TiPt2NiSi4 (Pm) by r2SCAN -> electronic density of states near the Fermi level (within about 0.2 eV) 0.519 states/eV per atom
ordered Ge$_{1.5}$Si$_{1.5}$N$_{4}$ (No. 174) by PBE+D3(BJ) -> computed lowest direct band-gap energy E$_{dir}$ 3.284 eV
ordered AlSb$_{0.25}$P$_{0.75}$ (No. 215), -1% uniaxial strain parallel to [001] by GFN1-xTB (tight binding) -> volume 22.0 Å3/atom
NaScF$_{4}$ (sodium tetrafluoroscandate) (No. 166) by SevenNet-0 (machine-learned potential) (remark: without LO-TO splitting) -> highest optical phonon frequency at Γ 455 cm⁻¹
Mn$_{3}$Ge (No. 221) by MS2 -> electronic density of states near the Fermi level (within about 0.2 eV) 1.160 states/eV per atom, average v$_{F}$ 1.843 10⁵ m/s, DOS spin polarization near E$_{F}$ 13.37 %, highest spin magnetic moment among all atomic sites 1.976 μ_B; vs expt.: ordered moment = 0.87 μB (powder, for Mn, saturation magnetisation per Mn)
PtBaP (No. 198), -3% uniaxial strain parallel to [111] by PBEsol -> volume 22.9 Å3/atom
In4PAs3 (Pmm2), +1.2% biaxial strain in the (001) plane by GFN1-xTB (tight binding) -> energy relative to the unstrained structure 1.178 meV atom⁻¹, average in-plane stress (tensile positive) 0.588 GPa
ferroelectric lithium metaniobate (No. 161), -1% uniaxial strain parallel to [1$\bar{1}$00] by PBEsol -> min. optical phonon freq. at Γ (imag. as negative) 148.6 cm⁻¹, mean electronic dielectric constant ε$_{∞}$ 5.450, n$_{∞}$ (orientational average) 2.335; vs expt.: unstrained LiNbO3 (R3c): electronic permittivity = 4.5 (single crystal, at 1060 nm, square of refractive index at 1.06 um), refractive index = 2.31 (average index)